Computed values

crystal	symmetry	case	method	calculated band gap [eV]	experiment
vacancy-ordered double perovskite Cs2PtCl6	-	-	PBEsol	1.96	optical gap 2.16 eV (powder)
ordered Sc0.5Al0.25Ga0.25N	#2	60% unlike-species pairs, P-1 ordering	PBEsol	0.96	-
HfGeTi2O8	#25	(001) in-plane biaxial strain of -1%	rev-vdW-DF2	2.47	-
ordered Ta0.5Nb0.5Ge	#166	-	PBEsol	0.00	-